- ScGa5(BO3)6 [P-3]: r²SCAN atomic volume 8.8 Å³ per atom
- RbKSi2H6 [Pm]: GGA-PBE atomic volume 18.0 Å³ per atom
- Y-Co-Ga compound YCoGa2 [Cmcm]: r²SCAN atomic volume 17.2 Å³ per atom
- sodium fluoride NaF [P6_3/mmc]: r²SCAN atomic volume 12.2 Å³ per atom; vs experimental value: NaF (Fm-3m): volume 12.49 Å³/atom (341 K, diffraction)
- NaTaO2 [P63/mmc]: r²SCAN+rVV10 atomic volume 10.7 Å³ per atom
- platinum cadmium germanide Pt3Cd2Ge [R-3m]: r²SCAN atomic volume 17.2 Å³ per atom
- Sr2ThP2 [P-3m1]: r²SCAN+rVV10 atomic volume 33.0 Å³ per atom
- Tl2HgSnTe4 [I-42m]: r²SCAN+rVV10 atomic volume 32.5 Å³ per atom; vs experimental value: volume 31.54 Å³/atom (175 K, diffraction)